Simulation summary

Task: estimate the r²SCAN result for Cs₃KTl₄O₄ (P1).
Answer: static k value 10.4

Q: What does rev-vdW-DF2 give for the point defect Ga_Pb in tetragonal lead monoxide (1 out of 16)?
A: The ΔE_sub is 0.25 eV.

Q: What does r2SCAN+rVV10 give for the (001) surface plane of B1 aluminum nitride (10.1-Å-thick slab)?
A: The calculated lowest direct bandgap is 3.794 eV.
Experimentally, AlN (F-43m) has a smallest direct gap of 5.93 eV (film, spectroscopic ellipsometry).

Q: What does GGA-PBEsol give for BaSr₄Ta₂Nb₂O₁₅ (P3m1)?
A: The mass density is 6.601 g/cm3, the nearest-neighbor distance averaged over all atoms is 2.057 Å, the lattice parameter a is 5.664 Å, the length of lattice vector c is 11.55 Å, the mean interatomic distance between barium and its 12 nearest neighbouring atoms is 2.896 Å and the mean interatomic distance between strontium and its 12 nearest neighbouring atoms is 2.832 Å.

Task: estimate the GGA-PBEsol result for the (100) surface plane of CeFeSi (P4/nmm) (6.0-Å-thick slab) (remark: doubtful: the average over energy may be far from the value at the Fermi level itself, and can even change the other way).
Answer: DOS within ~0.2 eV of E_F 1.169 states/eV per atom

Task: estimate the GGA-PBEsol result for the (101̄0) surface plane of HfTa₂C₃ (P3̄m1) (11.0-Å-thick slab).
Answer: DOS within ~0.2 eV of E_F 0.288 states/eV per atom

Q: What does GGA-PBEsol give for the point defect Cu_Mn in manganese monosulfide (MnS) (R3̄m) (1 out of 14) (remark: doubtful)?
A: The ΔE_sub is 0.56 eV.

Task: estimate the MACE-MPA-0 (machine-learned potential) result for a neutral Cu interstitial in Sc2InGaO6 (P-3m1) (30-atom cell, from the pure elements).
Answer: E_f 1.44 eV

Q: What does LDA give for the (112̄0) surface plane of Pb₂SSe (R3̄m) (8.6-Å-thick slab) (remark: doubtful: it includes the strain energy of another functional's geometry)?
A: The surface energy γ is 0.44 J m-2.

Q: What does AM05 give for the neutral point defect As_P (next to 4 Al) in InAl₄P₃As₂ (R3m) (supercell size: 40 atoms, reference: pure elements) (remark: doubtful: it includes the strain energy of another functional's geometry)?
A: The E_f is 0.19 eV.

Q: What does LDA give for monoclinic GaAlO₃ (C2/m)?
A: The calculated E_g is 3.12 eV.
Experimentally, GaAlO3 (alloy, R-3c) has a band gap of 6.45 eV (film, XPS energy-loss onset).

Q: What does GGA-PBEsol give for Ag substituting for Zn in LiZn3 (P63/mmc) (5.56% Ag) (remark: doubtful: the k-mesh, or the interpolation on it, may be too coarse)?
A: The DOS within ~0.4 eV of E_F is 0.230 states/eV per atom.

Task: estimate the r²SCAN result for ZrTaW2Si8 (C222).
Answer: E_form -0.31 eV per atom

Q: What does GGA-PBE give for cubic strontium titanium oxide?
A: The volume per atom is 12.2 Å3/atom.
Experiment gives it a volume of 11.91 Å³/atom (diffraction).

Task: estimate the PBEsol+D3(BJ) result for the (112̄0) surface plane of Ga₂Al₃Sb₄As (R3m) (6.5-Å-thick slab) (remark: doubtful: it includes the strain energy of another functional's geometry).
Answer: surface energy γ 0.88 J m-2

Task: estimate the GGA-PBE result for the (100) surface of AlGa2PAs2 (Imm2) (6.0 Å film).
Answer: surface energy γ 0.71 J m-2

Task: estimate the GGA-PBEsol result for a sheet of WMoS4.
Answer: CBM depth below vacuum 4.06 eV

Q: What does GGA-PBE give for the (11-20) surface of YScAlN3 (P3m1) (8.0 Å film)?
A: The nearest-neighbor distance averaged over all atoms is 2.065 Å, the distance between the top and bottom atomic planes of the slab is 6.981 Å and the separation of the closest pair of atoms is 1.872 Å.

Q: What does GGA-PBE give for the neutral point defect Vac_Si (site 2 of 4) in SiGe (P3m1) (periodic cell with 32 atoms) (remark: doubtful: the cell, or its vacuum, may be too small for this result)?
A: The calculated gap between the highest occupied and lowest unoccupied levels is 0.000 eV.

Q: What does GGA-PBE give for MgZn4S5 (R3m)?
A: The E_form is -0.93 eV per atom.

Task: estimate the MACE-MPA-0 (machine-learned potential) result for the neutral point defect Vac_Ge (site 2 of 2) in YGe₂NbO₈ (I4̄) (supercell size: 24 atoms, reference: pure elements).
Answer: E_f 9.69 eV

Q: What does GGA-PBEsol give for the (112̄0) surface plane of CdZnS₂ (R3m) (3.9-Å-thick slab)?
A: The surface energy γ is 0.33 J m-2.

Task: estimate the GGA-PBE result for the (110) surface plane of half-Heusler TiPtGe (F4̄3m) (4.2-Å-thick slab).
Answer: CBM depth below vacuum 4.15 eV

Q: What does PET-MAD-S 1.6+D3(BJ) (machine-learned potential) give for SnGeSSe3 (Pm)?
A: The volume per atom is 23.6 Å3/atom.